Simulation summary

## LiInSe2 (space group R-3m)
PBEsol+D3 results
mean atomic volume: 21 Å3/atom

## Zn4O3S (space group I-42m), under 8 GPa
DFT (PBEsol) results
mean atomic volume: 13 Å3/atom

## double perovskite Sr2ZnMoO6 (space group I4/m)
DFT (PBEsol) results
mean atomic volume: 12 Å3/atom
experiment: volume 12.46 Å³/atom (diffraction)

## CaSb2O6 (space group C2/m)
optB86b-vdW results
mean atomic volume: 14 Å3/atom
experiment: CaSb2O6 (P-31m): volume 13.27 Å³/atom (294 K, diffraction)

## CaPb2SnTe4 (space group P4/mmm)
r2SCAN meta-GGA results
mean atomic volume: 34 Å3/atom

## Ca2SSe (space group R-3m)
rSCAN results
mean atomic volume: 25 Å3/atom

## In3AlAs4 (space group Pmm2)
r2SCAN meta-GGA results
mean atomic volume: 27 Å3/atom

## Cu2SiTe3 (space group Imm2)
DFT-LDA results
mean atomic volume: 25 Å3/atom

## Ge2TiF8 (space group C2/m)
rVV10 results
mean atomic volume: 15 Å3/atom

## MgZn2O3 (space group I-4m2), under 2 GPa
DFT (PBEsol) results
mean atomic volume: 12 Å3/atom

## TaNbBi2O10 (space group Amm2)
WC results
mean atomic volume: 18 Å3/atom

## TiTaCr4 (space group F-43m), -2% equibiaxial strain in (110)
SCAN+rVV10 results
mean atomic volume: 13 Å3/atom

## B2 CoAl, +3% equibiaxial strain in (111)
r2SCAN meta-GGA results
mean atomic volume: 12 Å3/atom

## HgZn4Te5 (space group I-4m2)
DFT (PBEsol) results
mean atomic volume: 29 Å3/atom

## RbLiCdO2 (space group C2/m)
r2SCAN meta-GGA results
mean atomic volume: 16 Å3/atom

## Nb4C2SeSTe2 (space group Cm)
HSE06+D3(BJ) results
mean atomic volume: 17 Å3/atom

## MgY2O4 (space group Cmce)
HSE06 hybrid DFT results
mean atomic volume: 12 Å3/atom

## SrSn2TeS2 (space group C2)
AM05 results
mean atomic volume: 28 Å3/atom

## IrO2 (space group P42/mnm), -2% uniaxial strain along [100]
DFT (PBEsol) results
mean atomic volume: 10 Å3/atom
experiment: unstrained IrO2 (P42/mnm): volume 10.68 Å³/atom (diffraction)

## Pb2Cd2S3Te (space group Pm)
HSE06 hybrid DFT results
mean atomic volume: 31 Å3/atom

## Lu2AuCuGe2 (space group P3m1)
PET-OMAD-S (machine-learned potential) results
mean atomic volume: 18 Å3/atom

## ZrIrCoAl (space group F-43m)
DFT (PBEsol) results
mean atomic volume: 15 Å3/atom

## GeSi2 (space group I-4m2), -2.4% [001] uniaxial strain
DFT (PBEsol) results
mean atomic volume: 21 Å3/atom

## MgZnZr6O2 (space group Fm-3m)
DFT (PBEsol) results
mean atomic volume: 17 Å3/atom